First-principles data

Formula; Symmetry; System; lab value; Functional; Remark; Result
Bi2Te; P4/nmm; at 0.5 GPa; -; r2SCAN+D3(BJ); -; DOS near EF (about ±0.2 eV) 0.537 states/eV per atom
SSeTe6Ti2W2; Pm; +1.5% biaxial strain in the (001) plane, other dimensions held; -; optB88-vdW; -; "DOS near EF (about ±0.4 eV) 0.387 states/eV per atom; total energy per atom referenced to zero strain 5.053 meV per atom; mean in-plane stress σ∥ (positive = tensile) 2.024 GPa"
Hf2MoN4Zr; P3m1; -; -; DFT-PBEsol; -; DOS near EF (about ±0.2 eV) 0.397 states/eV per atom
LaPd5; P6/mmm; -; -; LAK; -; DOS near EF (about ±0.2 eV) 0.818 states/eV per atom
CdF2H2Zn; Cmmm; -; -; PET-MAD-S 1.6+D3(BJ) (machine-learned potential); -; formation energy per atom -1.09 eV/atom
zinc-blende GaP; F-43m; -; volume = 20.24 Å³/atom (diffraction); GFN1-xTB (tight binding); -; volume 22.5 Å3/atom
PdNiGeSi; Pm; at 3 GPa; -; DFT-PBEsol; -; DOS near EF (about ±0.4 eV) 0.274 states/eV per atom
PbSeTeZn; R3m; on the lattice of PbCdSeTe; -; DFT-PBE; doubtful; DOS near EF (about ±0.2 eV) 0.038 states/eV per atom
BiSbSe2Te; R3m; +1.2% biaxial strain in the (0001) plane; -; DFT (LDA); -; min. optical phonon freq. at Γ (imag. as negative) 51.98 1/cm
SnGe3; P-3m1; +1.6% biaxial strain in the (0001) plane, other dimensions held; -; DFT-PBEsol; -; "average nearest-neighbour interatomic distance 2.519 Å; distance from germanium to the closest atom in its first coordination shell 2.472 Å; maximum first-shell bond length around germanium 2.619 Å"
Co2FeMn; Imm2; +2.4% biaxial strain in the (001) plane; -; PET-OMat-S (machine-learned potential); -; "total energy per atom referenced to zero strain 12.82 meV per atom; mean in-plane stress σ∥ (positive = tensile) 7.014 GPa"
Ni2PdSi3; P4mm; -; -; DFT-PBEsol; doubtful: it includes the strain energy of another functional's geometry; formation energy per atom -0.50 eV/atom